rock-salt PbTe (Fm-3m), (001) surface, 12.9 Å film by HSE06 → theoretical smallest valence-to-conduction band gap at the same k-point 1.498 eV; vs observed: bulk PbTe (rocksalt, Fm-3m): smallest direct gap = 0.32 eV (300 K)
zinc-blende aluminum phosphide (F-43m) by r2SCAN+D3(BJ) → theoretical smallest valence-to-conduction band gap at the same k-point 3.945 eV; vs observed: smallest direct gap = 3.6 eV (cubic, 4.2 K, at Γ point)
Sn₃GeS₈ (P2/m), two-dimensional crystal, layer number N = 1 by r2SCAN+D3(BJ) → theoretical smallest valence-to-conduction band gap at the same k-point 1.583 eV
Sb4SSeTe4 (Cm), sheet, 1 layer by PBE0@PBE → theoretical smallest valence-to-conduction band gap at the same k-point 1.792 eV
cesium iodide (1 1 0) surface (Fm-3m), 13.5-Å-thick slab by HSE06@PBE → theoretical smallest valence-to-conduction band gap at the same k-point 4.403 eV; vs observed: bulk CsI (B2 (CsCl-type), Pm-3m): band gap = 6.3 eV
indium gallium selenide InGaSe₂ (R3m), two-dimensional crystal, layer number N = 1 by PBE0@PBE → theoretical smallest valence-to-conduction band gap at the same k-point 3.124 eV
barium phosphide Ba₅P₄ (Pnma), (0 0 1) surface, 8.4-Å-thick slab by PBEsol → theoretical smallest valence-to-conduction band gap at the same k-point 0.915 eV
vacancy-ordered double perovskite rubidium hexabromostannate (1 1 1) surface (Fm-3m), 19.1-Å-thick slab by HSE06 → theoretical smallest valence-to-conduction band gap at the same k-point 2.466 eV
In₅P₂AsSb₂ (11-20) surface (R3m), 8.7-Å-thick slab by PBEsol+D3(BJ) → theoretical smallest valence-to-conduction band gap at the same k-point 0.970 eV
BiSbSeTe2 (C2/m), sheet, 1 layer by PBE+D3(BJ) → theoretical smallest valence-to-conduction band gap at the same k-point 1.033 eV
GaAl2P3 (Imm2), (010) surface, 5.8 Å film by HSE06@PBE → theoretical smallest valence-to-conduction band gap at the same k-point 1.433 eV
barium calcium fluoride BaCaF₄ (R-3m), (11-20) surface, 4.2-Å-thick slab by HSE06@PBE → theoretical smallest valence-to-conduction band gap at the same k-point 7.745 eV
rubidium platinum carbide Rb₂PtC₂ (P-3m1), (11-20) surface, 5.5-Å-thick slab by r2SCAN → theoretical smallest valence-to-conduction band gap at the same k-point 1.179 eV
Ga₂PSb (1 0 0) surface (Pmn2₁), 8.3-Å-thick slab by HSE03 → theoretical smallest valence-to-conduction band gap at the same k-point 2.036 eV
Cs2CdF4 (I4/mmm), (001) surface, 22.3 Å film by r2SCAN+rVV10 → theoretical smallest valence-to-conduction band gap at the same k-point 5.215 eV
Na₂H₆SnO₆ (R-3), two-dimensional crystal, layer number N = 1 by LDA → theoretical smallest valence-to-conduction band gap at the same k-point 3.850 eV
zinc-blende indium phosphide (F-43m) by HSE06@PBE → theoretical smallest valence-to-conduction band gap at the same k-point 1.377 eV; vs observed: band gap = 1.35 eV (cubic (-43m))
chalcopyrite LiInTe2 (I-42d), (110) surface, 4.6 Å film by PBEsol → theoretical smallest valence-to-conduction band gap at the same k-point 1.696 eV; vs observed: bulk LiInTe2 (chalcopyrite, I-42d): band gap = 1.46 eV
antifluorite lithium telluride (1 1 1) surface, 11.2-Å-thick slab by HSE06@PBE → theoretical smallest valence-to-conduction band gap at the same k-point 3.777 eV
tungsten molybdenum telluride WMoTe₄ (Pmmn), two-dimensional crystal, layer number N = 1 by HSE06 → theoretical smallest valence-to-conduction band gap at the same k-point 1.580 eV
InYTeSe (11-20) surface (R3m), 6.3-Å-thick slab by LDA → theoretical smallest valence-to-conduction band gap at the same k-point 1.278 eV
sodium thioarsenate (0 0 1) surface (I-43m), 10.5-Å-thick slab by LDA → theoretical smallest valence-to-conduction band gap at the same k-point 1.631 eV
zinc-blende indium arsenide (1 1 0) surface (F-43m), 8.8-Å-thick slab by LDA → theoretical smallest valence-to-conduction band gap at the same k-point 0.711 eV; vs observed: bulk InAs (cubic, F-43m): band gap = 0.36 eV (300 K)
indium monotelluride (P6₃/mmc) by HSE06 → theoretical smallest valence-to-conduction band gap at the same k-point 1.079 eV; vs observed: InTe (P63/mmc): band gap = 1.8 eV (film, 2 layers, scanning tunnelling spectroscopy)